Simulation summary

formula	symmetry	expt.	theory	calculated band gap [eV]
triclinic LiFeS₂	P1, No. 1	-	r2SCAN	0.76
La2Pt2O5	P42/m	-	HSE06	3.33
tetragonal Al₄Sb₃As	I4̄2m, No. 121	-	r²SCAN+rVV10	1.36
monoclinic PbB₂O₃F₂	P2₁, No. 4	-	r²SCAN+rVV10	5.09
monoclinic MnZnSb	P2₁/m, No. 11	-	HSE06	0.00
orthorhombic HgBeF₄	Cmcm, No. 63	-	HSE06	4.41
hexagonal LiBa₂AgAs₂	P6̄m2, No. 187	-	r²SCAN+rVV10	0.78
cubic LiCuSe	F4̄3m, No. 216	-	r2SCAN	0.92
hexagonal As₂S₃ (arsenic trisulfide)	P6₃cm, No. 185	As2S3 (monoclinic, P21/c): band gap 2.5 eV	HSE06	2.06
tetragonal Li₂PbSiS₄	I4̄2m, No. 121	band gap 2.51 eV (tetragonal)	DD-r²SCANH with spin-orbit coupling	2.53
orthorhombic InGaS₃	Cmc2₁, No. 36	InGaS3 (P61): band gap 2.73 eV (imaging spectroscopic ellipsometry)	HSE06	2.77
tetragonal TlFeBr₂F	I4/mmm, No. 139	-	r2SCAN	0.84
defect chalcopyrite zinc indium selenide	-	band gap 1.82 eV (defect chalcopyrite, 298 K)	HSE06	1.96
orthorhombic Sr₃FeO₅	Immm, No. 71	-	r²SCAN+U	0.00
cotunnite-type strontium chloride	Pnma, No. 62	SrCl2 (Fm-3m): band gap 7.5 eV (Cl K and L2)	PBE	5.37
monoclinic ZnV₂O₆ (zinc metavanadate)	C2, No. 5	ZnV2O6 (C2/m): band gap 2.09 eV (powder, diffuse reflectance)	HSE06	4.65
BaSF	C2/m	band gap 2.7 eV (optical reflectance)	HSE06	3.65
hexagonal B₈Se₁₂S₃I₆	P6₃/m, No. 176	-	r²SCAN+rVV10	1.47
β-boron oxide	-	B2O3 (phase not stated): band gap 9.0 eV	an optimally tuned hybrid	12.68
orthorhombic BaBiO₂Cl	Cmcm, No. 63	band gap 3.71 eV (powder, UV-vis diffuse reflectance)	HSE06	4.34
monoclinic LiCuBeS₂	C2/m, No. 12	-	r²SCANh	2.66
Li3Cu3V2O8	P1	-	DD-r²SCANH with spin-orbit coupling	2.54
orthorhombic RaMn₂O₄	Cmmm, No. 65	-	r2SCAN	0.13
hexagonal LaSeF (lanthanum fluoride selenide)	P6₃/mmc, No. 194	band gap 2.81 eV (powder, diffuse reflectance)	r²SCAN+D4	2.13
orthorhombic Li₂MgS₂	Pmn2₁, No. 31	-	HSE06	4.53
tetragonal Ca₃SeS₂	I4/mmm, No. 139	-	HSEsol	3.04
MgFe6Ge6	P6/mmm	-	PBE	0.00
hexagonal Ba₂AgO₂Cl	P6̄m2, No. 187	-	DD-r²SCANH with spin-orbit coupling	5.00
tetragonal bismuth oxychloride	P4/nmm, No. 129	band gap 3.4 eV	DD-r²SCANH with spin-orbit coupling	3.76
tetragonal Li₂BeSiO₄ (lithium beryllium silicate)	I4̄, No. 82	-	HSE06	8.20
monoclinic LiCu₃S₂	P2₁, No. 4	-	r2SCAN	0.65
orthorhombic Rb₂NiP₂	Pnma, No. 62	-	HSE06	1.99